* Sn<sub>3</sub>PbGe<sub>4</sub>Si<sub>4</sub> (space group P1): PBEsol crystallographic density D<sub>x</sub> 5.230 g/cc, avg. NN distance r<sub>NN</sub> 2.475 angstrom, unit cell dimension a 7.228 angstrom, b 7.243 angstrom, lattice constant c 7.264 angstrom, mean Sn–neighbor distance (4 nearest neighbors) 2.714 angstrom
* YScTaNbO<sub>8</sub> (space group P2): r2SCAN crystallographic density D<sub>x</sub> 6.115 g/cc, avg. NN distance r<sub>NN</sub> 1.959 angstrom, unit cell dimension a 4.982 angstrom, b 5.643 angstrom, lattice constant c 5.184 angstrom, conventional unit cell angle β 93.46 degrees
* zincblende Si<sub>0.5</sub>Ge<sub>0.5</sub>: PBE crystallographic density D<sub>x</sub> 3.784 g/cc, avg. NN distance r<sub>NN</sub> 2.430 angstrom, mean Ge–neighbor distance (4 nearest neighbors) 2.430 angstrom, mean Si–neighbor distance (4 nearest neighbors) 2.430 angstrom
* LaYCl<sub>6</sub> (space group P-6): PBEsol crystallographic density D<sub>x</sub> 3.755 g/cc, avg. NN distance r<sub>NN</sub> 2.834 angstrom, unit cell dimension a 7.356 angstrom, lattice constant c 4.157 angstrom, mean La–neighbor distance (9 nearest neighbors) 2.904 angstrom, mean Y–neighbor distance (9 nearest neighbors) 2.822 angstrom
* Al<sub>6</sub>SbAs<sub>5</sub> (space group P31m): PBEsol crystallographic density D<sub>x</sub> 3.815 g/cc, avg. NN distance r<sub>NN</sub> 2.476 angstrom, unit cell dimension a 7.037 angstrom, lattice constant c 6.681 angstrom, mean Sb–neighbor distance (4 nearest neighbors) 2.638 angstrom, mean As–neighbor distance (4 nearest neighbors) 2.467 angstrom
* Ga<sub>4</sub>Al<sub>2</sub>P<sub>3</sub>Sb<sub>3</sub> (space group Cm): PBE crystallographic density D<sub>x</sub> 4.357 g/cc, avg. NN distance r<sub>NN</sub> 2.466 angstrom, unit cell dimension a 15.36 angstrom, b 4.134 angstrom, lattice constant c 9.875 angstrom, conventional unit cell angle β 106.0 degrees
* CaZn<sub>3</sub>Pd<sub>2</sub> (space group Cmmm): PBE crystallographic density D<sub>x</sub> 6.955 g/cc, avg. NN distance r<sub>NN</sub> 2.674 angstrom, unit cell dimension a 5.629 angstrom, b 9.155 angstrom, lattice constant c 4.161 angstrom, mean Pd–neighbor distance (6 nearest neighbors) 2.642 angstrom
* Cs2Li2BrCl3 (space group P-4m2): PBE crystallographic density D<sub>x</sub> 3.139 g/cc, avg. NN distance r<sub>NN</sub> 2.721 angstrom, unit cell dimension a 5.044 angstrom, lattice constant c 9.689 angstrom, mean nearest-neighbour distance of Br 2.659 angstrom, mean nearest-neighbour distance of Cl 2.455 angstrom
* rubidium tetrafluoroaluminate (space group P4/mbm): PBEsol crystallographic density D<sub>x</sub> 3.791 g/cc, avg. NN distance r<sub>NN</sub> 1.985 angstrom, unit cell dimension a 5.122 angstrom, lattice constant c 6.291 angstrom, mean Rb–neighbor distance (8 nearest neighbors) 2.905 angstrom [experiment: a = 5.125, c = 6.283 Å (diffraction)]
* Sr4H4Br3Cl (space group I4mm): PBE crystallographic density D<sub>x</sub> 4.002 g/cc, avg. NN distance r<sub>NN</sub> 2.736 angstrom, unit cell dimension a 5.948 angstrom, lattice constant c 14.77 angstrom, mean Br–neighbor distance (9 nearest neighbors) 3.287 angstrom, mean Cl–neighbor distance (9 nearest neighbors) 3.226 angstrom
* Y<sub>3</sub>Hf (space group Imm2): PBEsol crystallographic density D<sub>x</sub> 6.601 g/cc, avg. NN distance r<sub>NN</sub> 3.290 angstrom, unit cell dimension a 3.449 angstrom, b 10.78 angstrom, lattice constant c 6.023 angstrom, mean Y–neighbor distance (12 nearest neighbors) 3.416 angstrom
* Al3GaAs4 (space group Pm-3m): PBEsol crystallographic density D<sub>x</sub> 5.129 g/cc, avg. NN distance r<sub>NN</sub> 2.632 angstrom, unit cell dimension a 5.263 angstrom, mean Al–neighbor distance (6 nearest neighbors) 2.632 angstrom, mean Ga–neighbor distance (6 nearest neighbors) 2.632 angstrom
* InAlO<sub>3</sub> (space group Cm): PBEsol crystallographic density D<sub>x</sub> 5.525 g/cc, avg. NN distance r<sub>NN</sub> 1.902 angstrom, unit cell dimension a 12.01 angstrom, b 3.101 angstrom, lattice constant c 6.401 angstrom, conventional unit cell angle β 106.8 degrees
* ordered In<sub>0.5</sub>Al<sub>0.375</sub>Ga<sub>0.125</sub>P<sub>0.5</sub>As<sub>0.5</sub> (space group P1): PBEsol crystallographic density D<sub>x</sub> 4.470 g/cc, avg. NN distance r<sub>NN</sub> 2.445 angstrom, unit cell dimension a 7.068 angstrom, b 7.069 angstrom, lattice constant c 8.155 angstrom, mean Ga–neighbor distance (4 nearest neighbors) 2.429 angstrom
* In<sub>2</sub>Ga<sub>4</sub>As<sub>3</sub>P<sub>3</sub> (space group Cm): r2SCAN crystallographic density D<sub>x</sub> 4.922 g/cc, avg. NN distance r<sub>NN</sub> 2.424 angstrom, unit cell dimension a 20.90 angstrom, b 4.028 angstrom, lattice constant c 7.018 angstrom, conventional unit cell angle β 109.3 degrees
* AlInN2 (space group P-4m2): PBEsol crystallographic density D<sub>x</sub> 5.521 g/cc, avg. NN distance r<sub>NN</sub> 1.975 angstrom, mean In–neighbor distance (4 nearest neighbors) 2.140 angstrom, mean Al–neighbor distance (4 nearest neighbors) 1.920 angstrom